Calculated properties

With PBEsol, we obtain for diamond-cubic Ge (Fd-3m) a cell volume per atom of 23 Å³/atom. When Ge (Fd-3m) is measured, the volume is 22.63 Å³/atom (298 K, diffraction).
Calculations on A15 Nb3Ge with PBE (remark: doubtful) yield an average DOS within approximately ±0.4 eV of the Fermi level of 1.042 states/eV per atom.
Calculations on a (110)-oriented surface of ordered Ta0.5Nb0.5P (Pmm2, No. 25) (10.5 Å film) with PET-OMAD-S (machine-learned potential) yield a γ_surf of 2.5 J m-2.
With HSE06, we obtain for a neutral phosphorus vacancy (site 1 of 5) in GaB4P5 (Cm, No. 8) (30-atom cell) a calculated widest DOS gap near the Fermi level EF of 0.434 eV and a calculated energy of the lowest unoccupied state relative to the highest occupied state of 0.000 eV.
Calculations on a (11-20)-oriented surface of WSiC2 (R3m, No. 160) (4.7 Å film) with PBE yield a workfunction of 4.6 eV.
Calculations on a (001)-oriented surface of MgGeO2 (Pnma, No. 62) (10.1 Å film) with r2SCAN yield a γ_surf of 0.5 J m-2.
Calculations on ferrite (Fe) with WC yield a net spin moment of 2.2 μB/atom. Experiment gives it a saturation moment per atom of 2.2 μB (bcc, 0 K).
Calculations on a (110)-oriented surface of ThCoGa4 (Cmcm, No. 63) (4.0 Å film) with PBEsol (remark: doubtful) yield an average DOS within approximately ±0.2 eV of the Fermi level of 0.579 states/eV per atom.
With HSE06@PBE, we obtain for a (010)-oriented surface of ZrGeO4 (Cmmm, No. 65) (10.0 Å film) a calculated energy gap of 2.5 eV.
With optB88-vdW, we obtain for an antimony substitutional on selenium in NbSeTe (P-3m1, No. 164) (1 in 8) an average DOS within approximately ±0.4 eV of the Fermi level of 0.694 states/eV per atom.
Calculations on a freestanding sheet of ordered FeSe0.5Te0.5 (P4/nmm, No. 129) (1 layer) with PBE+D3(BJ) yield a calculated energy gap of 0.0 eV.
Calculations on CdSnTe2 (R-3m, No. 166) with PBE yield an average DOS within approximately ±0.2 eV of the Fermi level of 0.260 states/eV per atom and an avg. Fermi velocity vF of 5.717 10⁵ m/s.